First-principles data

DFT (LDA) gives the (100) surface of PtPdSi2 (Pmn21) (3.5 Å film) an average nearest-neighbor distance of 2.396 angstrom, a separation of the film's two opposite outermost atomic planes of 2.533 angstrom and a minimum interatomic distance of 2.396 angstrom. DFT-PBE predicts that PbSi2Ge3 (P3m1) has a unit cell dimension a of 4.123 angstrom and a unit-cell parameter c of 10.36 angstrom. DFT (LDA) gives a WSiGe(010) slab (Pmmn) (16.0 Å thick layer) a DOS within ~0.2 eV of EF of 0.543 states/eV per atom. r2SCAN+D3(BJ)+SOC predicts that the (001) surface of rock-salt LuS (Fm-3m) (10.6 Å film) has an electron work function of 2.33 eV. PW91 predicts that a silver perrhenate scheelite(001) slab (8.7 Å thick layer) (remark: doubtful: it includes the strain energy of another functional's geometry) has a specific surface energy of 0.22 J/m^2. PET-OMAD-S (machine-learned potential) gives CsRbCu2Hf2N4 (I-42m) a largest normal-mode wavenumber at the simulation cell's Brillouin-zone center of 672.5 cm-1 and an energy of mixing ΔE_mix (reference states: RbCuHfN2 and CsCuHfN2, both in space group P-4m2) of 2.692 meV/atom. DFT-PBE predicts that a gallium antimonide(001) slab (Pa-3) (3.8 Å thick layer) has an IP of 5.17 eV. As measured, GaSb (F-43m) has an ionisation energy of 4.76 eV. DFT-PBE gives Cd5HgS3TeSe2 (Pm) a mean bond length at the Te site for 4-fold coordination of 2.816 angstrom and a mean bond length at the Se site for 4-fold coordination of 2.691 angstrom. DFT-PBEsol predicts that a neutral vacant hafnium site (Va(Hf)) in YHfFe4 (F-43m) (24-atom supercell) has a DOS within ~0.4 eV of EF of 1.019 states/eV per atom, a degree of spin polarisation around EF of -17.15 % and a maximum atom-resolved spin moment of 1.794 μB. DFT (r2SCAN) predicts that a substitutional zinc impurity at the cadmium site (Zn(Cd)) in chalcopyrite cadmium silicon arsenide (sublattice concentration 1/8) has a ΔE_sub of -0.12 eV. DFT-PBE predicts that a Ni2InBi(100) slab (Pmn21) (6.1 Å thick layer) has a DOS within ~0.2 eV of EF of 0.774 states/eV per atom. DFT-PBEsol predicts that a CsCl-type TiFe(110) slab (10.3 Å thick layer) (remark: doubtful) has a DOS within ~0.2 eV of EF of 0.810 states/eV per atom. MACE-MPA-0 (machine-learned potential) gives MnFeS2O8 (C2/m) an aggregate shear-wave velocity VS of 2.971 km/s and a Debye temperature derived from elastic moduli of 421.8 K. hybrid DFT (HSE06) predicts that a magnesium germanium nitride(11-20) slab (P3m1) (9.6 Å thick layer) has a calculated Eg^dir of 1.971 eV. In experiments on MgGeN2 (Pna21), the band gap is 4.28 eV (film, optical transmittance). PW91 predicts that Sr3ZrHf2O9 (Cmmm) has an average electron effective mass of 0.49 mₑ. PBE+D3(BJ) predicts that a potassium fluoride(110) slab (Fm-3m) (5.6 Å thick layer) has an IP of 5.45 eV. Experiment gives KF (Fm-3m) an ionisation energy of 10.44 eV (photoelectric threshold).